Calculated properties

r²SCAN run on Rh2CrIn in Fm-3m finished: maximum on-site magnetic moment = 3.16 μB, spontaneous magnetization = 0.00 T, abs((N_↑ − N_↓)/(N_↑ + N_↓)) at E_F = 0.00 %, magnetic energy difference ΔE = E_other − E_FM (lowest-energy other order) = -43 meV per magnetic atom
r²SCAN run on Al16Ru7Zr6 in Fm-3m, no. 225 finished: maximum on-site magnetic moment = 0.20 μB, spontaneous magnetization = 0.00 T, abs((N_↑ − N_↓)/(N_↑ + N_↓)) at E_F = 0.00 %, magnetic energy difference ΔE = E_other − E_FM (lowest-energy other order) = -5 meV per magnetic atom
r2SCAN+U run on TiCo5Ca24O36 in P-3, no. 147 (remark: the magnetic order is undecided) finished: maximum on-site magnetic moment = 1.06 μB, spontaneous magnetization = 0.01 T, magnetic energy difference ΔE = E_other − E_FM (lowest-energy other order) = -1 meV per magnetic atom
r²SCAN run on PdBe8Zn7S16 in P1, no. 1 (remark: the magnetic order is undecided) finished: maximum on-site magnetic moment = 0.82 μB, spontaneous magnetization = 0.04 T, magnetic energy difference ΔE = E_other − E_FM (lowest-energy other order) = -4 meV per magnetic atom
r²SCAN run on Al8Mn4Tb in I4/mmm, no. 139 (remark: 4f moments left out) finished: maximum on-site magnetic moment = 2.75 μB, spontaneous magnetization = 0.00 T, abs((N_↑ − N_↓)/(N_↑ + N_↓)) at E_F = 0.00 %, magnetic energy difference ΔE = E_other − E_FM (lowest-energy other order) = -21 meV per magnetic atom
r²SCAN run on Co5Al4Ge in P4/mmm (remark: the magnetic order is undecided) finished: maximum on-site magnetic moment = 0.82 μB, spontaneous magnetization = 0.00 T, abs((N_↑ − N_↓)/(N_↑ + N_↓)) at E_F = 0.00 %
r²SCAN run on CrGa35N36 in Cm, no. 8 (remark: the magnetic order is undecided) finished: maximum on-site magnetic moment = 2.29 μB, spontaneous magnetization = 0.04 T, magnetic energy difference ΔE = E_other − E_FM (lowest-energy other order) = 0.0 meV per magnetic atom
r2SCAN+rVV10 run on Ti2Li2Sb2O in I4/mmm, no. 139 finished: maximum on-site magnetic moment = 0.50 μB, spontaneous magnetization = 0.00 T, abs((N_↑ − N_↓)/(N_↑ + N_↓)) at E_F = 0.00 %, magnetic energy difference ΔE = E_other − E_FM (lowest-energy other order) = -29 meV per magnetic atom
r2SCAN+U run on dichromium pentafluoride (Cr2F5) in C2/c, no. 15 finished: maximum on-site magnetic moment = 3.06 μB, spontaneous magnetization = 0.00 T, magnetic energy difference ΔE = E_other − E_FM (lowest-energy other order) = -9 meV per magnetic atom [experiment: ordered moment 2.66 μB (for Cr, 2 K, neutron powder diffraction)]
r²SCAN run on CrPdSbO6 in P42nm, no. 102 finished: maximum on-site magnetic moment = 2.33 μB, spontaneous magnetization = 0.00 T, magnetic energy difference ΔE = E_other − E_FM (lowest-energy other order) = -7 meV per magnetic atom
r2SCAN+rVV10 run on Ga2NiZr6 in P-62m, no. 189 (remark: the magnetic order is undecided) finished: maximum on-site magnetic moment = 0.04 μB, spontaneous magnetization = 0.04 T, abs((N_↑ − N_↓)/(N_↑ + N_↓)) at E_F = 17 %, magnetic energy difference ΔE = E_other − E_FM (lowest-energy other order) = 0.0 meV per magnetic atom
r²SCAN run on NiCoSi in Pnma, no. 62 (remark: the magnetic order is undecided) finished: maximum on-site magnetic moment = 1.20 μB, spontaneous magnetization = 0.00 T, abs((N_↑ − N_↓)/(N_↑ + N_↓)) at E_F = 0.00 %, magnetic energy difference ΔE = E_other − E_FM (lowest-energy other order) = -2 meV per magnetic atom
r²SCAN run on ZnAuCe in Pnma, no. 62 (remark: the magnetic order is undecided) finished: maximum on-site magnetic moment = 1.01 μB, spontaneous magnetization = 0.00 T, abs((N_↑ − N_↓)/(N_↑ + N_↓)) at E_F = 0.00 %, magnetic energy difference ΔE = E_other − E_FM (lowest-energy other order) = 0.0 meV per magnetic atom
r²SCAN run on TcZr2Si2 in P4/mbm, no. 127 (remark: the magnetic order is undecided) finished: maximum on-site magnetic moment = 0.22 μB, spontaneous magnetization = 0.03 T, abs((N_↑ − N_↓)/(N_↑ + N_↓)) at E_F = 35 %, magnetic energy difference ΔE = E_other − E_FM (lowest-energy other order) = 1 meV per magnetic atom
r2SCANh run on RhHg8Mg7O16 in C2/m, no. 12 finished: maximum on-site magnetic moment = 0.08 μB, spontaneous magnetization = 0.02 T
r²SCAN run on barium manganese arsenide (BaMn2As2) in I4/mmm, no. 139 finished: maximum on-site magnetic moment = 3.94 μB, spontaneous magnetization = 0.00 T, magnetic energy difference ΔE = E_other − E_FM (lowest-energy other order) = -441 meV per magnetic atom [experiment: ordered moment 3.88 μB (tetragonal ThCr2Si2-type, for Mn, 10 K, neutron powder diffraction)]
r2SCAN+rVV10 run on pyrochlore Ir2In2O7 finished: maximum on-site magnetic moment = 0.47 μB, spontaneous magnetization = 0.19 T, abs((N_↑ − N_↓)/(N_↑ + N_↓)) at E_F = 100 %, magnetic energy difference ΔE = E_other − E_FM (lowest-energy other order) = 22 meV per magnetic atom
r²SCAN run on Bi15Gd16PO48 in R3, no. 146 (remark: the magnetic order is undecided) finished: maximum on-site magnetic moment = 6.85 μB, spontaneous magnetization = 0.00 T, magnetic energy difference ΔE = E_other − E_FM (lowest-energy other order) = -3 meV per magnetic atom
r2SCAN+U run on orthorhombic perovskite ytterbium orthochromite finished: maximum on-site magnetic moment = 2.35 μB, spontaneous magnetization = 0.00 T, magnetic energy difference ΔE = E_other − E_FM (lowest-energy other order) = -33 meV per magnetic atom [experiment: ordered moment 2.8 μB (orthorhombic perovskite, for Cr, neutron diffraction)]
r²SCAN run on CdNi6Sb in Fm-3m, no. 225 finished: maximum on-site magnetic moment = 0.26 μB, spontaneous magnetization = 0.15 T, abs((N_↑ − N_↓)/(N_↑ + N_↓)) at E_F = 47 %, magnetic energy difference ΔE = E_other − E_FM (lowest-energy other order) = 7 meV per magnetic atom
r2SCAN+U+rVV10 run on Cu3SiO4 in Cccm finished: maximum on-site magnetic moment = 0.68 μB, spontaneous magnetization = 0.00 T, magnetic energy difference ΔE = E_other − E_FM (lowest-energy other order) = -18 meV per magnetic atom
r²SCAN run on Dy5Mo2O12 in C2/m (remark: 4f moments left out; the magnetic order is undecided) finished: maximum on-site magnetic moment = 0.20 μB, spontaneous magnetization = 0.05 T, magnetic energy difference ΔE = E_other − E_FM (lowest-energy other order) = 0.0 meV per magnetic atom
r2SCAN+rVV10 run on TlNa3Rb in Cmmm, no. 65 (remark: the magnetic order is undecided) finished: maximum on-site magnetic moment = 0.08 μB, spontaneous magnetization = 0.00 T, abs((N_↑ − N_↓)/(N_↑ + N_↓)) at E_F = 28 %
r²SCAN run on Ce2O2Te in I4/mmm finished: maximum on-site magnetic moment = 0.92 μB, spontaneous magnetization = 0.22 T, magnetic energy difference ΔE = E_other − E_FM (lowest-energy other order) = 2 meV per magnetic atom
r²SCAN run on Ga3Co6Fe in P21/m, no. 11 finished: maximum on-site magnetic moment = 3.04 μB, spontaneous magnetization = 1.13 T, abs((N_↑ − N_↓)/(N_↑ + N_↓)) at E_F = 25 %, magnetic energy difference ΔE = E_other − E_FM (lowest-energy other order) = 19 meV per magnetic atom
r2SCAN+U run on YMnW2O8 in P-1 finished: maximum on-site magnetic moment = 4.14 μB, spontaneous magnetization = 0.00 T, magnetic energy difference ΔE = E_other − E_FM (lowest-energy other order) = -31 meV per magnetic atom
r²SCAN run on Ba5Co5O14 in P-3m1 finished: maximum on-site magnetic moment = 2.78 μB, spontaneous magnetization = 0.39 T, magnetic energy difference ΔE = E_other − E_FM (lowest-energy other order) = 1 meV per magnetic atom
r²SCAN run on Cu8Ga7OsO16 in P1 (remark: the magnetic order is undecided) finished: maximum on-site magnetic moment = 0.19 μB, spontaneous magnetization = 0.03 T, magnetic energy difference ΔE = E_other − E_FM (lowest-energy other order) = -1 meV per magnetic atom
HSE06 run on ordered Ba1.75Ca0.25NbVO6 in P1, no. 1 finished: maximum on-site magnetic moment = 1.49 μB, spontaneous magnetization = 0.00 T, magnetic energy difference ΔE = E_other − E_FM (lowest-energy other order) = -17 meV per magnetic atom
r²SCAN run on Co2Fe2YB in Cmmm, no. 65 finished: maximum on-site magnetic moment = 2.45 μB, spontaneous magnetization = 0.00 T, abs((N_↑ − N_↓)/(N_↑ + N_↓)) at E_F = 0.00 %, magnetic energy difference ΔE = E_other − E_FM (lowest-energy other order) = -8 meV per magnetic atom [experiment: Co2Fe2YB (P6/mmm): ordered moment 1.3 μB (for Fe, 300 K, 6i site, neutron diffraction), saturation moment per atom 0.917 μB]
r2SCAN+U run on CrErF6 in P312, no. 149 (remark: 4f moments left out; the magnetic order is undecided) finished: maximum on-site magnetic moment = 2.41 μB, spontaneous magnetization = 0.32 T, magnetic energy difference ΔE = E_other − E_FM (lowest-energy other order) = 0.0 meV per magnetic atom
revTPSS run on AuTi3N in Pm-3m, no. 221 (remark: the magnetic order is undecided) finished: maximum on-site magnetic moment = 0.12 μB, spontaneous magnetization = 0.10 T, abs((N_↑ − N_↓)/(N_↑ + N_↓)) at E_F = 43 %, magnetic energy difference ΔE = E_other − E_FM (lowest-energy other order) = 2 meV per magnetic atom